Calculated properties

When Al4InCuS8 in R3m (-0.5% biaxial strain in the (11-20) plane) is calculated with GGA-PBE, the mean atomic volume is 18.8 Å³/atom.
When NbLi3S4 in P-43m is calculated with GGA-PBE, the mean atomic volume is 28.4 Å³/atom.
When Ti5CN4 in Immm (-1.6% uniaxial strain along [001]) is calculated with GFN1-xTB (tight binding), the mean atomic volume is 9.3 Å³/atom.
We ran PET-OMat-S (machine-learned potential) on Co6FeMn in P4/mmm and found that its mean atomic volume is 11.0 Å³/atom.
When SnGe4Se5 in Cm (-2% biaxial strain in the (001) plane) is calculated with LDA, the mean atomic volume is 22.1 Å³/atom.
We ran PET-OMAD-S (machine-learned potential) on Co2ZnS4 in Fd-3m (+1.2% biaxial strain in the (110) plane) and found that its mean atomic volume is 15.4 Å³/atom.
When FeMn3PrB in P6/mmm is calculated with GGA-PBE, the mean atomic volume is 13.8 Å³/atom.
When ZrSi in P63/mmc (+1.6% biaxial strain in the (0001) plane) is calculated with LDA, the mean atomic volume is 20.0 Å³/atom. In the lab, unstrained ZrSi (Cmcm) shows a volume of 17.49 Å³/atom (diffraction).
When ZnHgSe2 in R-3m is calculated with PET-MAD-S 1.6 (machine-learned potential), the mean atomic volume is 21.2 Å³/atom.
We ran PET-OMat-S (machine-learned potential) on Ni4Pt3PdSi8 in Pm (at 5 GPa) and found that its mean atomic volume is 13.4 Å³/atom.
When Cu2NiPd2 in P4/mmm is calculated with GGA-PBE, the mean atomic volume is 13.2 Å³/atom.
We ran PET-OMat-S (machine-learned potential) on W3V2Ta in Cmmm (+0.75% uniaxial strain along [100]) and found that its mean atomic volume is 15.6 Å³/atom.